Computed values

Crystal & Space group & Case & Functional & Volume [A^3/atom] & observed \\
\hline
NiAgCu2 & Pmm2 & - & GGA-PBEsol & 12.5 & - \\
GaAl2 & P-3m1 & - & PBE+D3(BJ) & 16.4 & - \\
hafnium disulfide (HfS2) & Pa-3 & - & GGA-PBE & 20.7 & - \\
β-Si3N4 & P63/m & +1.5% biaxial strain in the (0001) plane & GGA-PBEsol & 10.7 & unstrained Si3N4 (P63/m): volume = 10.40 Å³/atom (295 K, diffraction) \\
gallium nitride (GaN) & - & - & PBE+D3 & 11.7 & volume = 11.52 Å³/atom (diffraction) \\
cubic barium titanate & Pm-3m & at 4 GPa, started as Imma & DFT-LDA & 12.0 & BaTiO3 (Pm-3m) at ambient pressure: volume = 12.89 Å³/atom (diffraction) \\
Sn5Ge3 & P-43m & - & GGA-PBE & 31.8 & - \\
Pd3Cu3Al2 & R-3m & at 4 GPa & r²SCAN & 13.1 & - \\
Si5Ge3 & P-43m & - & GGA-PBE & 21.7 & - \\
NiCu8Sb3 & I-4m2 & +1% uniaxial strain along [001] & PET-MAD-S 1.6 (machine-learned potential) & 14.2 & - \\
In6PNAs4 & Pmm2 & - & PET-OMat-S (machine-learned potential) & 26.4 & - \\
InGaAsSb & P3m1 & - & r²SCAN & 28.7 & - \\